{"compound": "Y3AlTiS7", "space_group": "P63, hexagonal", "method": "DFT-r2SCAN", "atomic volume [Å³/atom]": 20.8}
{"compound": "CeCuGeH", "space_group": "P-3m1", "method": "DFT-r2SCAN", "atomic volume [Å³/atom]": 15.8}
{"compound": "NiIrSn2", "space_group": "Pmma, orthorhombic", "method": "DFT-r2SCAN", "atomic volume [Å³/atom]": 18.4}
{"compound": "C20H22Br2I2N8O4S2", "space_group": "P-1, triclinic", "method": "r2SCAN+rVV10", "atomic volume [Å³/atom]": 11.4}
{"compound": "FeBO3", "space_group": "Pnma, orthorhombic", "method": "r2SCAN+U", "atomic volume [Å³/atom]": 9.3, "lab value": "FeBO3 (R-3c): volume 8.95 Å³/atom (diffraction)"}
{"compound": "Nb4Rh5In", "space_group": "P4/mmm, tetragonal", "method": "DFT-r2SCAN", "atomic volume [Å³/atom]": 15.8}
{"compound": "Ca2IrGa7", "space_group": "P-4m2", "method": "DFT-r2SCAN", "atomic volume [Å³/atom]": 18.9}
{"compound": "NiIr5S8", "space_group": "F-43m, cubic", "method": "DFT-r2SCAN", "atomic volume [Å³/atom]": 16.6}
{"compound": "CePu2Br8", "space_group": "Cm", "method": "r2SCAN+U", "atomic volume [Å³/atom]": 33.2}
{"compound": "K3Pu3SbSe8", "space_group": "R-3m, rhombohedral", "method": "r2SCAN+rVV10", "atomic volume [Å³/atom]": 31.1}
{"compound": "BaCu2CoSe4", "space_group": "Ama2, orthorhombic", "method": "DFT-r2SCAN", "atomic volume [Å³/atom]": 24.5}
{"compound": "Tl2NpO4", "space_group": "I4/mmm, tetragonal", "method": "DFT-r2SCAN", "atomic volume [Å³/atom]": 18.6}